Computed values

Formula; Symmetry; Functional; Result; measured
RhLaO3; R-3c, #167; r²SCAN; E_form -2.37 eV/atom; -
B19 IrMo; -; r²SCAN; V/N 14.7 Å3/atom; volume 14.64 Å³/atom (diffraction)
Na5(N3)Cl4; C2/m; r²SCAN; "volumetric mass density 2.09 g cm⁻³; decomposition energy ΔE_d (compound minus competing phases) 8 meV/atom; atomisation energy per atom 3.51 eV/atom"; -
RhRa; P63/mmc, #194; r²SCAN; magnetization M 0.00 μ_B/atom; -